Compound  Symmetry  System  Functional  Calculated minimum vertical band gap [eV]  experiment
SiC  P63/mmc, hexagonal  P = 2 GPa  r2SCAN+rVV10  1.075  SiC (3C, F-43m) at ambient pressure: smallest direct gap = 6.0 eV (298 K)
InGa3Se4  P3m1  +1.5% uniaxial strain along [11-20]  PBE0@PBE  1.774  -
C40 WSi2  -  -  HSE03  1.024  -
cubic perovskite PbSnO3  Pm-3m, cubic  -  GW (G0W0@PBE)  3.229  PbSnO3 (Fd-3m): band gap = 2.8 eV (powder, UV-vis diffuse reflectance)